DFT results

Li2TaNbO6 (space group C2) was studied in GGA-PBE (remark: doubtful: it includes the strain energy of another functional's geometry), where its formation energy equals -2.65 eV per atom.
A two-dimensional (2D) nanosheet of NaSbSeTe was studied in rev-vdW-DF2, where its computed direct gap Eg,dir equals 0.549 eV.
Within GGA-PBEsol, hexagonal Be (space group P6_3/mmc) (under 12 GPa pressure) is found to have a (V − V0)/V0 of -8.091 %.
Within SevenNet-0 (machine-learned potential), TaNbN2 (space group P3m1) is found to have an isotropic shear modulus μ (Hill approximation) of 48.26 GPa, a polycrystalline Young's modulus (Hill) of 134.4 GPa, a C11 of 262.2 GPa, a C12 of 155.8 GPa, a C13 of 163.0 GPa and a C33 of 456.8 GPa.
hexagonal Na-Ga-Al compound NaGa3Al (space group P6/mmm) was studied in GGA-PBE, where its cell volume per atom equals 20.3 Å³/atom.
Within GGA-PBEsol, rhombohedral gallium aluminum oxide GaAlO3 (space group R3c) (+2.4% (0001) biaxial strain) is found to have a (0001) out-of-plane strain of -1.456 %.
Within PBE+D3(BJ), trigonal Hf3S2Se3Te (space group P3m1) (+2.4% (0001) biaxial strain, out-of-plane dimension fixed) is found to have a computed band gap of 0.00 eV.
Within PET-OMat-S (machine-learned potential), tetragonal CuBa2TeSe6 (space group I4/m) is found to have a lowest ω_opt(Γ) (< 0 if imaginary) of -55.10 1/cm.
trigonal ordered In0.75Al0.25P (space group P3m1) was studied in HSE06, where its computed band gap equals 1.83 eV. When In0.75Al0.25P (alloy, P63mc) is measured, the band gap is 2.05 eV (nanostructure, 300 K, cathodoluminescence).
trigonal indium aluminum nitride InAl5N6 (space group P3m1) (under 5 GPa pressure) was studied in PBEsol+D3(BJ), where its computed band gap equals 1.65 eV.
orthorhombic GeHf2O6 (space group C222) (under 2 GPa pressure) was studied in GGA-PBEsol, where its cell volume per atom equals 21.2 Å³/atom.
BeHgS2 (space group R3m) was studied in r²SCAN, where its formation energy equals -0.56 eV per atom.